Computed values

HISS gives Nb substituting for Al (site 3 of 3) in Al4CO4 (Cmc21) (6.25% Nb) (remark: doubtful) a theoretical largest Eg near the Fermi energy of 2.463 eV.
TM predicts that Co at the Pt position (CoPt) (site 2 of 4) in Pt7HfCa2P3 (F222, orthorhombic) (site fraction 1/14) has a density of states within about 0.4 eV of the Fermi energy of 0.375 states/eV per atom.
DFT-r2SCAN predicts that Bi2YbO4I (P4/mmm, tetragonal) has a lattice constant a of 3.890 Å and a unit cell dimension c of 9.718 Å. In experiments on Bi2YbO4I (P4/mmm), a = 3.866, c = 9.505 Å (tetragonal P4/mmm, 30 K, time-of-flight neutron powder diffraction).
PET-OMAD-S (machine-learned potential) predicts that La4Ag3Cu (P4/mmm) has a min. optical phonon freq. at Γ (imag. as negative) of 32.66 cm-1.
HISS gives NiMg2Si(11-20) (P6_3/mmc, hexagonal) (film 10.2 angstroms in thickness) a vacuum work function of 4.1 eV.
DFT (LDA) predicts that Ba2CuNi3P8 (P-4m2) (remark: doubtful: it includes the strain energy of another functional's geometry) has a BaNi2P4–BaCu2P4 mixing energy (I4/mmm endmembers as reference) of -3.994 meV per atom.
HSE06+D3(BJ) gives Cl at the Se position (ClSe) (site 5 of 7) in Ta2Hf2Se7Te (Pm, monoclinic) (site fraction 1/14) a substitutional energy of -0.4 eV.
HSE03 predicts that AgAu3La2 (Fmmm, orthorhombic) has a density of states within about 0.4 eV of the Fermi energy of 0.654 states/eV per atom.